SevenNet-l3i5 (machine-learned potential) gives Y2ScAlN4 (space group P2/m) (at 4 GPa) a volume of 12.2 Å³/atom.

DFT (PBEsol) predicts that Hf2ZrGeS8 (space group R3m) has a density of 5.845 g/cm³, a mean distance to the nearest neighbour of 2.547 Å, a lattice constant a of 4.655 Å, a lattice constant c of 35.30 Å and a mean distance from the S site to its first shell of neighbours of 2.843 Å.

DFT (PBE) predicts that wurtzite cadmium selenide (space group P63mc, #186) ((11-20) in-plane biaxial strain of -0.8%) has a volume of 29.5 Å³/atom. Experiment gives unstrained CdSe (P63mc) a volume of 28.05 Å³/atom (diffraction).

DFT (PBEsol) gives a freestanding sheet of Ge4SeS7 (constrained to the Sn4SeS7 lattice) (remark: doubtful) an electron affinity of 5.99 eV.

r2SCAN+D3(BJ) gives CdI2-type magnesium iodide (space group P-3m1, #164) ((0001) in-plane biaxial strain of -0.8%) a volume of 34.0 Å³/atom. When unstrained MgI2 (P-3m1) is measured, the volume is 34.18 Å³/atom (150 K, diffraction).

DFT (PBEsol) predicts that HfO2 (space group P42/nmc) (+1.5% biaxial strain in the (001) plane) (remark: doubtful) has a lowest optical phonon at the zone centre (negative if imaginary) of 39.45 cm⁻¹.

DFT (PBE) gives Ti2PdZn (space group P4/mmm) a density of states within about 0.2 eV of the Fermi level of 1.113 states/eV per atom and a mean Fermi velocity of 2.521 10⁵ m/s.

PBE+rVV10L predicts that tetragonal SnGe2Te3 (space group I4/mmm, #139) has a calculated band gap of 0.19 eV.

DFT (PBE) predicts that rhombohedral Cd3Ga2O6 (space group R3m, #160) (-3% [11-20] uniaxial strain) has a calculated band gap of 0.00 eV.

RPBE predicts that TlGaTi2S6 (space group Pmm2) (remark: doubtful: it includes the strain energy of another functional's geometry) has a formation energy of -0.73 eV/atom.

vdW-DF gives rhombohedral NaCu3O2 (space group R-3m, #166) (at a pressure of 5 GPa) a volume of 14.7 Å³/atom.

DFT (r2SCAN) predicts that rhombohedral iron(III) fluoride (space group R-3c, #167) (+3% biaxial (0001) strain at constant perpendicular cell length) has a largest spin moment on one atom of 4.204 μB. Experiment gives unstrained FeF3 (rhombohedral, R-3c) an ordered moment of 4.45 μB (for Fe, neutron diffraction).

DFT (r2SCAN) gives LaYScAlO6 (space group R3) (+0.8% biaxial strain in the (10-10) plane) a lattice constant c of 13.45 Å, a density of 5.521 g/cm³, a mean distance to the nearest neighbour of 2.014 Å, a shortest distance from O to its first shell of neighbours of 1.906 Å, a longest distance from O to its first shell of neighbours of 2.284 Å and a strain normal to the (10-10) plane of -0.518 %.

DFT (r2SCAN) gives antifluorite potassium telluride (at a pressure of 1 GPa) a volume of 43.0 Å³/atom. In the lab, K2Te (Fm-3m) at ambient pressure shows a volume of 46.50 Å³/atom (diffraction).

LDA (VWN) gives 4H hexagonal silver (initially P63/mmc) a density of states within about 0.2 eV of the Fermi level of 0.272 states/eV per atom and a mean Fermi velocity of 13.60 10⁵ m/s.

GFN1-xTB (tight binding) predicts that tetragonal Sn2GeSi (space group P-4m2, #115) ((001) in-plane biaxial strain of -1%) has a volume of 27.7 Å³/atom.